At the SCAN level, tetragonal ZnIr<sub>2</sub>Ta<sub>2</sub> (P4/mbm) shows an electronic density of states near the Fermi level (within about 0.2 eV) of 0.477 states/eV per atom.

At the HSE06+D3 level, tetradymite-type Bi2Te2Se (R-3m) (+3% uniaxial strain along [11-20]) shows a lattice parameter c of 30.25 Å, a volumetric mass density of 7.602 g/cm3, an average nearest-neighbour interatomic distance of 3.039 Å, a shortest bond length from Se to its first coordination sphere of 3.083 Å, a d<sub>max</sub> from Se to its first coordination shell of 3.106 Å and a ⟨ε<sub>⊥</sub>⟩ of -1.038 %. Experiment gives unstrained Bi2Te2Se (R-3m) c = 29.766 Å (XRD of a cleaved crystal). Experiment gives unstrained Bi2Te2Se (kawazulite, R-3m) a density of 7.5 g/cm³.